trigonal TaHfC [P3m1] was studied in SevenNet-l3i5 (machine-learned potential) (remark: doubtful: the cell is unstable against strain in DFT), where its bulk modulus B equals 198 GPa. Within r2SCAN, a 2D slab of indium monotelluride (InTe) is found to have an ionization potential (IP) of 5.6 eV. SrHfO3 [P4/mbm] (-4.5% biaxial strain in the (110) plane) was studied in PBE, where its cell volume per atom equals 13 Å³ per atom. Within rigid-ion Morse (force field), trigonal Zn5MgO6 [P-3m1] (uniaxial strain ε = -2% along [11-20]) is found to have a cell volume per atom of 9 Å³ per atom. hexagonal ordered Zr0.5Ti0.5N [P-6m2] (relaxed from P3m1) was studied in PET-OMAD-S (machine-learned potential), where its formation enthalpy equals -1.8 eV per atom. tetragonal Nb2TiN3 [I4/mmm] (uniaxial strain ε = +2% along [110]) was studied in PET-OMat-S (machine-learned potential), where its cell volume per atom equals 11 Å³ per atom. monoclinic Al2CuAg [P2/m] (ε_biax = -1.2% in the (001) plane) was studied in PET-OMAD-S (machine-learned potential) (remark: without LO-TO splitting), where its highest optical phonon frequency at Γ equals 368 cm-1. Within rSCAN, a 2D slab of NbTaZr2S4Se4 (biaxially strained in plane by +1.5%) (remark: doubtful) is found to have a workfunction of 5.3 eV. Within PBE, BaSrTi2O6 [Fm-3m] is found to have a cell volume per atom of 13 Å³ per atom. tetragonal ordered Hf0.5Ti0.5N [P4/mmm] (ε_biax = -1% in the (001) plane) was studied in PW91, where its theoretical band gap equals 0.0 eV. monoclinic ordered PtS0.5Se1.5 [C2/m] was studied in PBE+D3(BJ), where its theoretical band gap equals 0.0 eV. YSc7N8 [P2/m] (-1.5% biaxial strain in the (001) plane) was studied in revPBE, where its cell volume per atom equals 12 Å³ per atom. Within r2SCAN, tetragonal ordered LiI0.5Br0.5 [P4/mmm] is found to have a formation enthalpy of -1.6 eV per atom. monoclinic CrTi2N3 [C2/c] was studied in PBEsol, where its cell volume per atom equals 9 Å³ per atom. full-Heusler AlRu2Ti was studied in PBE+SOC, where its electronic DOS in a window of about ±0.2 eV centered on the Fermi energy equals 0.871 states/eV per atom and its avg. Fermi velocity v_F equals 3.332 10⁵ m/s. Within HSE06, monoclinic Al2GaScN4 [Pm] (under biaxial strain of +1.6% in the (001) plane, other dimensions fixed) is found to have a theoretical band gap of 4.1 eV. Within SCAN, rhombohedral BiFeO3 [R3c] (at 8 GPa) is found to have a largest atomic spin magnetic moment of 3.937 Bohr magnetons. Experimentally, BiFeO3 (perovskite, R3c) at ambient pressure has an ordered moment of 3.7 μB (for Fe, neutron diffraction). Within SevenNet-0 (machine-learned potential), Ta5C6 [P63/mcm] is found to have a bulk modulus B of 256 GPa. orthorhombic ZrHfSr2O6 [Amm2] was studied in PBE, where its conduction-band effective mass equals 0.59 m₀. orthorhombic ordered Hf0.125Ti0.875Si [Fmmm] (ε_biax = +1% in the (100) plane) was studied in r2SCAN, where its theoretical band gap equals 0.0 eV. Within r2SCAN, Zr3Hf3N8 [Imm2] (remark: doubtful) is found to have a mean high-frequency relative permittivity of 8.455. Within vdW-DF-C09, monoclinic antimony trisulfide (Sb2S3) [C2/m] (ε_biax = -1.5% in the (001) plane) is found to have a theoretical band gap of 0.4 eV. Experiment gives unstrained Sb2S3 (Pnma) a band gap of 1.78 eV (298 K, direct). A sheet of Sb4Se3Te3 was studied in HSE06 (remark: doubtful), where its electron affinity (EA) equals 4.3 eV. Within PBE, B2 MgAu [Pm-3m] (uniaxial strain ε = +3.6% along [001]) (remark: doubtful) is found to have an E_strain of 3.333 meV/atom. monoclinic ordered SnS1.75Se0.25 [Pm] (+3% uniaxial deformation along [100], cell otherwise fixed) was studied in LDA, where its theoretical band gap equals 0.6 eV. orthorhombic silica (SiO2) [Ima2] (P = 8 GPa) was studied in HSE06@PBE, where its theoretical band gap equals 7.7 eV. As measured, SiO2 (quartz, P3121) at ambient pressure has a band gap of 9.0 eV (approximate). Within PBEsol, trigonal Zr2HfO6 [P-3m1] (P = 8 GPa) is found to have a conduction-band effective mass of 0.79 m₀. SnIn [C2/m] (on the lattice of AgIn) was studied in PBE+D3(BJ) (remark: doubtful), where its avg. Fermi velocity v_F equals 14.55 10⁵ m/s. Within HSE06@PBE, CsGeI3 [Pnma] is found to have a theoretical lowest direct bandgap of 3.035 eV. Experimentally, CsGeI3 (R3m) has a band gap of 1.51 eV (20 K, band-edge photoluminescence peak). Within PBE, tetragonal GaCuWCr [P4mm] (P = 12 GPa) is found to have a cell volume per atom of 13 Å³ per atom. Within rev-vdW-DF2, tetragonal ordered CdSe0.25S0.75 [P4/mmm] is found to have a cell volume per atom of 21 Å³ per atom. Within PET-MAD-S 1.6+D3(BJ) (machine-learned potential), trigonal AlInPAs [P3m1] is found to have a formation enthalpy of -0.5 eV per atom.